{"compound": "HfZrTi4N6", "space_group": "P3m1", "system": "neutral N interstitial, 48-atom cell, from the pure elements", "method": "PBEsol", "formation enthalpy [eV]": 4.0}
{"compound": "ZnNi2Mn", "space_group": "I4/mmm", "method": "PET-OMat-S (machine-learned potential)", "average volume per atom [Å³/atom]": 12}
{"compound": "Cu2La2O5", "space_group": "Pbam", "method": "PBEsol", "average volume per atom [Å³/atom]": 12, "measured": "volume = 12.44 Å³/atom (10 K, diffraction)"}
{"compound": "ordered RuGe0.5Si0.5", "space_group": "P21", "method": "PET-MAD-S 1.6 (machine-learned potential)", "VRH shear modulus G [GPa]": 68.82, "VRH-averaged elastic modulus E [GPa]": 179.9, "Poisson's ratio (Voigt–Reuss–Hill average)": 0.307, "aggregate compressional wave velocity VP [km/s]": 5.202, "polycrystalline transverse sound velocity [km/s]": 2.744, "Debye temperature ΘD from the average sound velocity [K]": 381.2}